Computed values

Crystal, Space group, Case, Theory, Ionization energy [eV], experimental value
(110)-oriented B3 aluminum antimonide surface, -, -, DFT (r2SCAN), 5.08, ionisation energy 5.22 eV ((110) face)
ReO2, Pbcn, (110) surface, DFT (r2SCAN), 5.56, -
(001)-oriented titanium niobium oxide surface, "P-1, No. 2", -, DFT (r2SCAN), 6.83, -
(001)-oriented BaLa2O4 surface, "Pnma, No. 62", -, DFT (r2SCAN), 4.54, -
Sr3Ge2Te6, R-3c, (01-12) surface, DFT (r2SCAN), 4.79, -
(0001)-oriented β-hafnium nitride bromide surface, -, -, DFT (r2SCAN), 6.52, -
(001)-oriented CsLiCdSe2 surface, "I-4m2, No. 119", -, r2SCAN+rVV10, 2.96, -
(100)-oriented Na2AgSb surface, "Cmcm, No. 63", -, r2SCAN+rVV10, 2.90, -
(100)-oriented sodium bismuth sulfide surface, "Fd-3m, No. 227", -, DFT (r2SCAN), 5.00, -
SrSnSe2, C2/m, (31-1) surface, r2SCAN+rVV10, 4.19, -
BeInSiN3, Cc, (010) surface, DFT (r2SCAN), 5.68, -
(100)-oriented Cs3ZnBr5 surface, "I4/mcm, No. 140", -, DFT (r2SCAN), 5.78, -